Computed values

We ran DFT-r2SCAN on tetragonal Rh3As2 (P-4m2, tetragonal) and found that its volume is 15 Å³ per atom. When rhombohedral Rb3WO3F3 (R3, rhombohedral) is calculated with DFT-r2SCAN, the volume is 19 Å³ per atom. When B19 TiPd (Pmma) is calculated with TM, the volume is 15 Å³ per atom. Measurements on TiPd (Pm-3m) find a volume of 16.08 Å³/atom (diffraction). When O1-nickel dioxide (+0.75% uniaxial strain along [1-100]) is calculated with optPBE-vdW, the volume is 10 Å³ per atom. When L12 TiCo3 (+2.4% biaxial strain in the (110) plane) is calculated with MS-B86bl (remark: doubtful), the volume is 12 Å³ per atom. Measurements on unstrained TiCo3 (Pm-3m) find a volume of 11.80 Å³/atom (diffraction). We ran DFT-r2SCAN on triclinic BaCaGa (P-1, triclinic) and found that its volume is 36 Å³ per atom. We ran MACE-MPA-0+D3(BJ) (machine-learned potential) on rhombohedral CsLaTe2 (R3m, rhombohedral) and found that its volume is 43 Å³ per atom. We ran DFT (LDA) on InSbTe2 (C2/m) and found that its volume is 30 Å³ per atom. We ran SevenNet-0 (machine-learned potential) on tetragonal BaCa3S4 (P4/mmm, tetragonal) (at 2 GPa) and found that its volume is 25 Å³ per atom. We ran DFT (LDA) on tetragonal AgHg2GaTe4 (I-42m, tetragonal) and found that its volume is 31 Å³ per atom. When orthorhombic B4PAs2Sb (Pmm2, orthorhombic) (-0.5% biaxial strain in the (100) plane) is calculated with GFN1-xTB (tight binding), the volume is 13 Å³ per atom. When rhombohedral In5N3Sb2 (R-3m, rhombohedral) is calculated with DFT-r2SCAN, the volume is 19 Å³ per atom.